DFT results

Sn₃ZnO₄ (Amm2, #38) by RPA@r2SCAN => heat of formation -1.4 eV per atom
Ba3AsBr3 (Pm-3m) by optB88-vdW => heat of formation -2.3 eV per atom
CaCu3B2 (P6/mmm) by SCAN => average DOS within approximately ±0.2 eV of the Fermi level 0.494 states/eV per atom
AuSiAs (R3m), +1.5% uniaxial strain along [11-20] by optB88-vdW => strain energy E_s 1.457 meV/atom, stress along the uniaxial loading direction (positive for tension) 1.313 GPa
NiAuIn₂ (P3̄m1, #164) by HSE06 => heat of formation -0.2 eV per atom
TlKCl₂ (R3̄m, #166) by HSE12s => theoretical energy gap 4.7 eV
RhCu₅ (P2/m, #10) by HISS => volume per atom 12 Å³/atom
Zr3AgZn2 (P4/mmm), +0.8% biaxial strain in the (001) plane by PBEsol (remark: without LO-TO splitting) => highest-frequency Γ mode without LO–TO splitting 183 1/cm
Pt₅Au (P4/mmm, #123), P = 5 GPa by r2SCAN (remark: without LO-TO splitting) => highest-frequency Γ mode without LO–TO splitting 194 1/cm
Zr₂Nb₂CN (P3m1, #156), using the Ta₂Nb₂CN cell parameters by PBEsol => lowest zone-center optical phonon frequency (negative if imaginary) 67.69 1/cm
MgO (magnesium oxide), -2% [001] uniaxial strain by CAM-B3LYP => theoretical minimum direct band gap 10.06 eV [observed: unstrained MgO (Fm-3m): band gap = 7.8 eV]
Mg5In (P-62m) by PBEsol => phonon-induced electrical resistivity parallel to the basal plane at 300 K 7.358 μΩ·cm, c-axis resistivity due to electron-phonon scattering at 300 K 7.568 μΩ·cm, total EPC strength λ 0.361, electron mean free path λ (300 K) 14.05 nm